{"formula": "zinc-blende BeTe", "xc": "HSE06+D3", "G_iso [GPa]": 47.1, "Young's modulus (isotropic average) [GPa]": 114, "ν_iso": 0.214, "single-crystal elastic constant C11 [GPa]": 112, "single-crystal elastic constant C12 [GPa]": 44.1, "single-crystal elastic constant C13 [GPa]": 44.1, "experiment": "BeTe (F-43m): C11 89 GPa (film, Raman frequencies of folded acoustic phonons)"}
{"formula": "Pd3P2S8", "sg": "P-3m1, #164", "xc": "HSE06", "formation energy from the elements [eV/atom]": -0.44}
{"formula": "monazite-type SrSeO4", "case": "r2SCAN-optimized structure", "xc": "r²SCAN0", "calculated lowest direct bandgap [eV]": 7.16}
{"formula": "Ta2NiS5", "sg": "Cmcm, #63", "xc": "AM05", "remark": "it relaxed far from the starting structure", "a [Å]": 3.362, "cell length b [Å]": 20.704, "c-axis lattice parameter [Å]": 14.979, "experiment": "a = 3.415, b = 12.146, c = 15.097 Å (orthorhombic, earlier experimental structure determination, on the paper's own axes)"}
{"formula": "AlB2-type TiB2", "xc": "AM05", "single-crystal elastic constant C33 [GPa]": 475, "single-crystal elastic constant C44 [GPa]": 282, "single-crystal elastic constant C66 [GPa]": 305, "experiment": "C33 440 GPa (single crystal), C44 250 GPa (hexagonal, single crystal, 298 K), C66 299 GPa (single crystal, 300 K, rectangular parallelepiped resonance)"}
{"formula": "TlInP2Se6", "sg": "P-1, #2", "xc": "MS2", "calculated VBM–CBM gap [eV]": 1.75}
{"formula": "antifluorite K2Te", "xc": "revPBE", "average volume per atom [Å^3/atom]": 49.1, "experiment": "volume 45.15 Å³/atom (diffraction)"}
{"formula": "corundum-type Mg4Ta2O9", "sg": "P-3c1", "xc": "r2SCAN", "average volume per atom [Å^3/atom]": 10.8, "experiment": "volume 10.82 Å³/atom (diffraction)"}
{"formula": "cubic Laves phase LuIr2", "xc": "HSEsol", "a [Å]": 7.403, "experiment": "a = 7.443 Å (diffraction)"}
{"formula": "CsTbCdSe3", "sg": "Cmcm", "xc": "vdW-DF-cx", "remark": "4f levels left out", "calculated VBM–CBM gap [eV]": 2.07, "experiment": "band gap 2.6 eV (single crystal, (001) face)"}
{"formula": "Cs2AgBiCl6 double perovskite", "sg": "Fm-3m", "xc": "optB88-vdW", "G_iso [GPa]": 10.5, "Young's modulus (isotropic average) [GPa]": 28.1, "ν_iso": 0.341, "single-crystal elastic constant C11 [GPa]": 49.1, "single-crystal elastic constant C12 [GPa]": 19.7, "single-crystal elastic constant C13 [GPa]": 19.7, "experiment": "C11 42.8 GPa (single crystal, 293 K, Brillouin light scattering), C12 21.2 GPa (single crystal, 293 K, Brillouin light scattering)"}
{"formula": "β-NaBH4", "sg": "P4_2/nmc, #137", "xc": "vdW-DF2", "remark": "in the model cell's axes, which needn't be the real crystal's", "single-crystal elastic constant C11 [GPa]": 38.6, "single-crystal elastic constant C12 [GPa]": 8.6, "single-crystal elastic constant C13 [GPa]": 13.2, "single-crystal elastic constant C33 [GPa]": 44.6, "single-crystal elastic constant C44 [GPa]": 8.8, "single-crystal elastic constant C66 [GPa]": 6.6}